crystal & space group & theory & atomic volume [Å³/atom] & measured \\
\hline
Rb2PtAs2 & P21/c & DFT (r2SCAN) & 39.7 & - \\
Fe$_{3}$CoLi$_{2}$O$_{6}$ & C2 & r2SCAN+U & 9.2 & - \\
BiTlCsBr$_{5}$ & Ima2 & r2SCAN+rVV10 & 34.8 & - \\
LiPd2Sn6 & P4/mbm & DFT (r2SCAN) & 21.6 & - \\
CaBeSi & P-6m2 & DFT (r2SCAN) & 19.1 & - \\
BeSc$_{3}$Si$_{5}$ & P$\bar{6}$2m & DFT (r2SCAN) & 16.0 & - \\
MnSbF$_{8}$ & P2$_{1}$ & r2SCAN+U+rVV10 & 14.7 & - \\
Ta$_{2}$Mn$_{2}$KN$_{5}$ & Cmc2$_{1}$ & r2SCAN+rVV10 & 14.6 & - \\
NbFeI$_{6}$ & P$\bar{1}$ & r2SCAN+U & 35.1 & - \\
natroxalate (sodium oxalate) & - & DFT (r2SCAN) & 11.6 & volume 11.71 Å³/atom (140 K, diffraction) \\
Mo$_{3}$Se$_{2}$I$_{2}$ & R3 & DFT (r2SCAN) & 25.3 & - \\
ScNi3B2 & P6/mmm & DFT (r2SCAN) & 10.3 & - \\
Rb2AgMnCl6 & I4/mmm & DFT-PBE & 27.4 & - \\
CdSb-type zinc monoantimonide & - & DFT (r2SCAN) & 24.4 & volume 24.41 Å³/atom (diffraction) \\
Os$_{4}$EuSi$_{4}$ & I4/mmm & DFT (r2SCAN) & 15.2 & - \\
Ru$_{2}$SrGe$_{2}$ & I4/mmm & DFT-PBE & 19.6 & - \\
CrFe2Ni & P4/mmm & DFT (r2SCAN) & 11.7 & - \\
PaYSe$_{4}$ & P2/c & r2SCAN+rVV10 & 30.2 & - \\
AlCo$_{8}$Fe$_{14}$Y$_{6}$ & Fm$\bar{3}$m & DFT (r2SCAN) & 15.2 & - \\
CsWCl4 & Cmcm & r2SCAN+U+rVV10 & 32.1 & - \\
BiNiSm & F$\bar{4}$3m & DFT (r2SCAN) & 23.2 & - \\
NbLiK$_{2}$O$_{4}$ & I$\bar{4}$ & DFT (r2SCAN) & 16.2 & - \\
Li2FeH7 & Fmm2 & DFT (r2SCAN) & 7.5 & - \\
Y2Co2H7 & C2/m & DFT (r2SCAN) & 8.7 & - \\